Simulation summary

Formula, Symmetry, Case, measured, Theory, Remark, Result
Zn3TeO6 (zinc orthotellurate), R3, -, -, DFT-r2SCAN, doubtful: it includes the strain energy of another functional's geometry, formation energy -1.44 eV/atom
Au1 Cd2 Pb2 Pt1, F222, -, -, AM05, without LO-TO splitting, highest phonon wavenumber at q = 0 (without LO–TO splitting) 172 1/cm
Mg2TiSnO6, R3, -2.4% biaxial strain in the (10-10) plane, -, PET-MAD-S 1.6 (machine-learned potential), -, V/N 10.4 Å^3/atom
Al1 N7 Sc6, Immm, -, -, DFT-PBE, -, crystallographic density Dx 4.203 g/cm³; average nearest-neighbor distance 2.207 Å; cell length a 3.150 Å; b-axis lattice constant 4.494 Å; c-axis lattice parameter 22.04 Å; mean Al-site bond distance (CN = 6) 2.174 Å
Mo1 S4 W1, P-3m1, (0001) in-plane biaxial strain of +1%, -, GFN1-xTB (tight binding), -, V/N 17.6 Å^3/atom
Cu1 S2 Zn1, P-4m2, -, -, DFT-r2SCAN, -, formation energy -0.59 eV/atom
La1 Mg2 N4 Ta1, I-4m2, -, -, DFT-PBE, -, effective mass of electrons 0.23 mₑ
Be3 Hg1 S2 Se2, Pmm2, -, -, DFT (LDA), -, theoretical band gap 1.35 eV
PbSi3, P-4m2, -, -, DFT-PBE, -, V/N 25.2 Å^3/atom
Ge6 Si5 Sn1, P3m1, (0001) in-plane biaxial strain of -1.5%, -, PET-OMat-S (machine-learned potential), -, elastic strain energy 5.235 meV atom⁻¹; half-trace of the in-plane stress tensor (compression negative) -2.496 GPa
wurtzite mercuric telluride, -, -, "HgTe (F-43m): shear modulus 14.7 GPa, Young's modulus 39.4 GPa (290 K, Hill average from single-crystal stiffnesses)", DFT (LDA), doubtful, polycrystalline shear modulus in the Voigt-Reuss-Hill approximation 13.64 GPa; Hill Young's modulus EH 37.29 GPa; c11 65.38 GPa; c12 41.87 GPa; c13 31.14 GPa; c33 80.20 GPa
MoMnN, C2/c, -, -, DFT-PBE, -, net magnetic moment μ 0.30 Bohr magnetons per atom
MnNiP, Pnma, -, -, DFT-PBE, -, V/N 11.3 Å^3/atom
W2Fe4ZnSn, R-3m, spins ferromagnetic, -, DFT-PBE, -, cell length a 4.209 Å; c-axis lattice parameter 20.89 Å; crystallographic density Dx 12.04 g/cm³; average nearest-neighbor distance 2.501 Å
Ge1 Hg1 Sb2, R3m, +0.8% strain applied along the [0001] axis, -, DFT-PBEsol, -, V/N 31.7 Å^3/atom
CdAlS2Cl, P2/m, at 4.5 GPa, -, DFT-r2SCAN, -, V/N 21.1 Å^3/atom